First-principles data

We ran HSE06 hybrid DFT on Pt₅In [P-62m, No. 189] (+1.6% biaxial (0001) strain at constant perpendicular cell length) (remark: without LO-TO splitting) and found that its highest-frequency Γ mode without LO–TO splitting is 162 1/cm.

We ran r2SCAN meta-GGA on YGa₂Ge₂ [P-3m1, No. 164] (same cell size and shape as YAl₂Ge₂) and found that its phonon resistivity ρph perpendicular to c at T = 300 K is 31.31 micro-ohm cm, its phonon-induced electrical resistivity in the c direction at 300 K is 73.60 micro-ohm cm, its e-ph coupling constant is 0.679 and its electron mean free path at 300 K is 5.082 nm.

When KLaSn₂O₆ [C2/m, No. 12] is calculated with DD-r2SCANH+SOC, the theoretical direct band gap is 5.885 eV.

When YAu₅ [P4/mmm, No. 123] is calculated with HSE06 hybrid DFT, the DOS near EF (about ±0.2 eV) is 0.282 states/eV per atom.

When Cd3Hg2SSe4 [R3m] is calculated with HSE06 hybrid DFT, the E_form is -0.58 eV/atom.

When BaScSiF [P4/nmm, No. 129] is calculated with HISS, the theoretical direct band gap is 1.577 eV.

We ran WC on Ta₄NbW₅ [P4/mmm, No. 123] and found that its E_form is -0.10 eV/atom.

When RbK₂F₃ [Immm, No. 71] is calculated with r2SCAN+D3(BJ), the mean high-frequency relative permittivity is 1.941 and the static refractive index n(0) averaged over directions is 1.393.

We ran r2SCAN+rVV10 on CoBr₃ (cobalt(III) bromide) [C2/m, No. 12] and found that its lowest zone-centre optic mode frequency (negative when imaginary) is 83.37 1/cm.

When TaSiC2 [P63mc] is calculated with r2SCAN meta-GGA, the phonon resistivity ρph perpendicular to c at T = 300 K is 51.75 micro-ohm cm, the phonon-induced electrical resistivity in the c direction at 300 K is 23.93 micro-ohm cm, the e-ph coupling constant is 0.619 and the electron mean free path at 300 K is 4.240 nm.

When V₄SnB₂Se [P-6m2, No. 187] is calculated with r2SCAN meta-GGA, the V/N is 13.2 Å^3/atom.

We ran PBEsol on HSE06 bands + SOC on GaAl₃N₄ [R3m, No. 160] (biaxially strained by -1% in the (0001) plane) and found that its mean mobility of electrons over crystal directions at 300 K is 511.2 cm² V⁻¹ s⁻¹, its electron mobility μn (avg. in strained plane, T = 300 K) is 496.9 cm² V⁻¹ s⁻¹, its μn (300 K, normal to strain plane) is 539.8 cm² V⁻¹ s⁻¹, its direction-averaged hole drift mobility at 300 K is 30.28 cm² V⁻¹ s⁻¹, its mean mobility of holes parallel to the strained plane at 300 K is 45.38 cm² V⁻¹ s⁻¹ and its hole mobility μh normal to the plane of strain at 300 K is 0.089 cm² V⁻¹ s⁻¹. Experimentally, Al0.75Ga0.25N (alloy, P63mc) has an electron mobility of 21.1 cm²/(V s) (film, 9.5e+18 carriers per cm³, n-type, Si-doped).

When VNi [P2₁/m, No. 11] is calculated with DFT (PBEsol), the DOS near EF (about ±0.2 eV) is 1.221 states/eV per atom, the average Fermi velocity is 2.493 10⁵ m/s, the GH is 93.69 GPa, the Young's modulus (Voigt–Reuss–Hill average) is 247.0 GPa, the ν_VRH is 0.318 and the longitudinal sound velocity vl (polycrystalline) is 6.655 km/s.

When Sr2CaLaIr [P4/mmm] is calculated with WC, the DOS near EF (about ±0.2 eV) is 0.744 states/eV per atom.

When Sr3SiO [Imma] is calculated with DFT (PBEsol), the E_form is -1.38 eV/atom.

We ran r2SCAN meta-GGA on AgCd [P4/mmm, No. 123] and found that its basal-plane resistivity scaling figure of merit (ρ0λ) is 8.881 10⁻¹⁶ Ω m² and its ρ × λ parallel to the c axis is 9.024 10⁻¹⁶ Ω m².

When Zr₄AgGa [I422, No. 97] (-2.4% axial strain in the [100] direction) is calculated with mBEEF, the DOS near EF (about ±0.2 eV) is 1.165 states/eV per atom.

When ScSbO₄ [Cmmm, No. 65] is calculated with vdW-DF3-opt2, the V/N is 12.1 Å^3/atom.

When TiNi4Ga [F-43m] is calculated with DFT (PBEsol), the bulk modulus B0 is 199 GPa.

We ran MACE-MPA-0 (machine-learned potential) on pyrite-type magnesium peroxide (biaxially strained by -1% in the (001) plane) and found that its energy difference ΔE with respect to the unstrained lattice is 1.288 meV atom⁻¹ and its direction-averaged in-plane stress σip (positive for tension) is -2.113 GPa.

We ran DFT (PBEsol) on BaWF₆ [Fm-3m, No. 225] (+1% axial strain in the [001] direction) (remark: without LO-TO splitting) and found that its highest-frequency Γ mode without LO–TO splitting is 621 1/cm.

We ran r2SCAN meta-GGA on Ba₂AlTaO₆ (barium aluminum tantalate) [Pmmm, No. 47] (same cell size and shape as Pb₂AlTaO₆) and found that its mean nearest-neighbour distance is 2.105 Å and its mean Ba-site bond distance (CN = 12) is 2.792 Å.

When Ba₂SrCaO₄ [P2/m, No. 10] is calculated with DFT (PBEsol), the bulk modulus B0 is 87 GPa.

When Sc4NSe3 [Cmmm] is calculated with TM, the E_form is -1.68 eV/atom.

We ran DFT (PBEsol) on Hg₄Mg₃Se₂Te₅ [R3m, No. 160] and found that its bulk modulus B0 is 41 GPa.

We ran DFT (PBEsol) on K2PbSTe [P21/m] (+2.4% shear strain between [100] and [010]) (remark: without LO-TO splitting) and found that its highest-frequency Γ mode without LO–TO splitting is 285 1/cm.

We ran r2SCAN+D4 on Ca₃SiO [Imma, No. 74] (uniaxial ε_[010] = -3.6%, ε⊥ = 0) and found that its energy difference ΔE with respect to the unstrained lattice is 12.83 meV atom⁻¹ and its uniaxial tensile stress (negative in compression) is -5.758 GPa.

When Fe3Ge [Fm-3m] is calculated with CHGNet 0.3.0 (machine-learned potential), the V/N is 11.8 Å^3/atom. Measurements on Fe3Ge (P63/mmc) find a volume of 12.21 Å³/atom (diffraction).

We ran PBEsol+D3 on BeZn₂S₃ [P3m1, No. 156] and found that its electron effective mass is 0.21 m0.

When PdCu₃ [P6₃/mmc, No. 194] is calculated with r2SCAN meta-GGA, the V/N is 12.4 Å^3/atom. When PdCu3 (P4/mmm) is measured, the volume is 12.50 Å³/atom (diffraction).

We ran SevenNet-l3i5 (machine-learned potential) on MgTaPt₂ [P4/mmm, No. 123] and found that its V/N is 16.8 Å^3/atom.

We ran HSE06 hybrid DFT on La₂Ag₄Zn₃In [Amm2, No. 38] and found that its V/N is 22.4 Å^3/atom.